First-principles data

According to r2SCAN, a Hf_{U} center (18-fold site) in hexagonal UCo₄B (space group P6/mmm, no. 191) (on 1 of 6 sublattice sites) (remark: doubtful) has a density of states within about 0.4 eV of the Fermi energy of 0.933 states/eV per atom, a spin polarization near EF of -56.40 %, a net μ_spin per cell of 10.28 μB and a largest single-site spin moment (m_max) of 2.181 μB. According to r²SCAN+SOC, a P_{Cu}⁰ center (4-fold site) in triclinic Zr₂Cu₂P₃ (space group P1̄, no. 2) (supercell size: 28 atoms) has a density of states within about 0.4 eV of the Fermi energy of 0.322 states/eV per atom. According to HSE06, an Irᵢ⁰ center in triclinic Y₈IrZn₂ (space group P1̄, no. 2) (supercell size: 33 atoms) has a density of states within about 0.4 eV of the Fermi energy of 0.632 states/eV per atom. According to BLYP, a V_{Ru}⁰ center (12-fold site) in hexagonal YRu₆P₄ (space group P6̄m2, no. 187) (supercell size: 33 atoms) (remark: doubtful: the average over energy may be far from the value at the Fermi level itself, and can even change the other way) has a density of states within about 0.4 eV of the Fermi energy of 0.517 states/eV per atom. According to HISS, cubic ScIrCoIn (space group F4̄3m, no. 216) has a density of states within about 0.4 eV of the Fermi energy of 0.203 states/eV per atom. According to PBEsol, a V_{Pd}⁰ center (next to 2 Mg, 2 Mo and 8 Pd) in tetragonal MgMoPd₆ (space group P4/mmm, no. 123) (supercell size: 32 atoms) has a density of states within about 0.4 eV of the Fermi energy of 0.606 states/eV per atom. At the LDA level, rutile VO2 (space group P42/mnm) shows a density of states within about 0.4 eV of the Fermi energy of 0.657 states/eV per atom, a spin polarization near EF of 48.93 % and a largest single-site spin moment (m_max) of 0.722 μB. At the vdW-DF-C09 level, hexagonal NbS₂ (space group P6̄m2, no. 187) shows a density of states within about 0.4 eV of the Fermi energy of 0.714 states/eV per atom. At the HSE06 level, monoclinic Ge₅Si₃C₆ (space group Cm, no. 8) shows a density of states within about 0.4 eV of the Fermi energy of 0.070 states/eV per atom. According to r2SCAN, a Cd_{Zn} center in tetragonal Pd₉Cu₂Zn (space group P4/mmm, no. 123) (on 1 of 4 sublattice sites) has a density of states within about 0.4 eV of the Fermi energy of 0.860 states/eV per atom. According to HSE06, Cd substituting for Ga in SrPtGa (space group P-6m2) (1 in 8) has a density of states within about 0.4 eV of the Fermi energy of 0.447 states/eV per atom. According to HSE06, orthorhombic Ag₃SiTe₄ (space group Pmn2₁, no. 31) has a density of states within about 0.4 eV of the Fermi energy of 0.452 states/eV per atom. According to vdW-DF2, trigonal V₁₈Cu₂NiP₃ (space group P3, no. 143) has a density of states within about 0.4 eV of the Fermi energy of 1.158 states/eV per atom. According to MS-B86bl, orthorhombic HfZr₂Ti₃Sn₃ (space group Amm2, no. 38) has a density of states within about 0.4 eV of the Fermi energy of 0.714 states/eV per atom and an enthalpy of mixing ΔH_mix from the P6̄2m end members ZrTiSn and HfTiSn of 0.663 meV atom⁻¹. According to r²SCAN+D3(BJ)-ATM, monoclinic TaMo₁₀ (space group C2/m, no. 12) has a density of states within about 0.4 eV of the Fermi energy of 0.537 states/eV per atom. At the HSE12 level, HfIn7Bi8 (space group C2) (far pair) shows a density of states within about 0.4 eV of the Fermi energy of 0.382 states/eV per atom. According to HSE06, orthorhombic Ag₄Pd₂InSb (space group Immm, no. 71) has a density of states within about 0.4 eV of the Fermi energy of 0.324 states/eV per atom. According to r²SCAN+SOC, a Ba_{Sr} center in orthorhombic SrPd₄Si (space group Pmma, no. 51) (on 1 of 4 sublattice sites) has a density of states within about 0.4 eV of the Fermi energy of 0.323 states/eV per atom. At the LDA level, trigonal Mg₂LaAs₂ (space group P3̄m1, no. 164) shows a density of states within about 0.4 eV of the Fermi energy of 0.389 states/eV per atom. According to TASK, a neutral W vacancy in V6WGe (space group Pm-3) (32-atom cell) has a density of states within about 0.4 eV of the Fermi energy of 0.905 states/eV per atom. According to r²SCAN+SOC, Hf5TiCuTe2 (space group Amm2) has a density of states within about 0.4 eV of the Fermi energy of 0.571 states/eV per atom. At the r2SCAN level, an Al_{Pt}⁰ center in rhombohedral Sc₂Pt₃Al (space group R3̄m, no. 166) (supercell size: 24 atoms) shows a density of states within about 0.4 eV of the Fermi energy of 0.499 states/eV per atom. At the HSE12s level, trigonal Y₃CuAl₃Si₂ (space group P31m, no. 157) shows a density of states within about 0.4 eV of the Fermi energy of 0.334 states/eV per atom. According to PBEsol, a Ti_{V} center (site 2 of 2) in monoclinic V₂WMoSi₈ (space group P2/m, no. 10) (on 1 of 4 sublattice sites) has a density of states within about 0.4 eV of the Fermi energy of 0.323 states/eV per atom. At the PBEsol level, In substituting for Si in SrPt3Si2 (space group P6/mmm) (1 in 12) shows a density of states within about 0.4 eV of the Fermi energy of 0.474 states/eV per atom. Experimentally, Co2FeSi (Fm-3m) has an ordered moment of 2.6 μB (L2_1 full Heusler, for Fe, 300 K, XMCD at L2). According to r2SCAN, cubic Co₂FeSi (space group Fm3̄m, no. 225) has a density of states within about 0.4 eV of the Fermi energy of 0.311 states/eV per atom, a spin polarization near EF of -11.03 % and a largest single-site spin moment (m_max) of 3.124 μB. At the r²SCAN-L level, rhombohedral Sn₃Ge₃Si₂ (space group R3m, no. 160) shows a density of states within about 0.4 eV of the Fermi energy of 0.143 states/eV per atom. At the HSE06 level, a Vac_{V}⁰ center in tetragonal V₂MoCr (space group P4/mmm, no. 123) (supercell size: 32 atoms) shows a density of states within about 0.4 eV of the Fermi energy of 0.652 states/eV per atom. At the HSE06 level, a Li_{Pd} center in hexagonal LaPt₄Pd (space group P6̄m2, no. 187) (on 1 of 6 sublattice sites) shows a density of states within about 0.4 eV of the Fermi energy of 0.482 states/eV per atom. According to optPBE-vdW, a V_{Rh}⁰ center (13-fold site) in tetragonal YSc₂Rh₃ (space group P4/mmm, no. 123) (supercell size: 24 atoms) has a density of states within about 0.4 eV of the Fermi energy of 0.546 states/eV per atom. According to PBEsol, a W_{Ta}⁰ center in cubic Ta₂WMo (space group Fm3̄m, no. 225) (supercell size: 32 atoms) has a density of states within about 0.4 eV of the Fermi energy of 0.666 states/eV per atom. At the BLYP level, a V_{Ir}⁰ center in rhombohedral Y₂Ir₃Zn (space group R3̄m, no. 166) (supercell size: 24 atoms) shows a density of states within about 0.4 eV of the Fermi energy of 0.647 states/eV per atom.